Mn₂FeSi [Fm3̄m, No. 225] was studied in DFT (PBE) (remark: not the ground state), where its density of states within about 0.2 eV of the Fermi energy equals 0.834 states/eV per atom, its mean Fermi speed equals 2.056 10⁵ m/s, its near-EF spin polarization equals 21.24 %, its maximum local spin moment equals 2.107 Bohr magnetons, its orientationally averaged unscreened plasma frequency equals 3.284 eV and its ρ × λ (directional average) equals 12.07 10⁻¹⁶ Ω m².
Within PBE0@PBE, ordered Mg₀.₂₅Zn₀.₇₅O [Pm, No. 6] is found to have a calculated minimum direct energy gap of 3.694 eV. As measured, Mg0.25Zn0.75O (alloy, P63mc) has a band gap of 3.83 eV (film, optical absorption).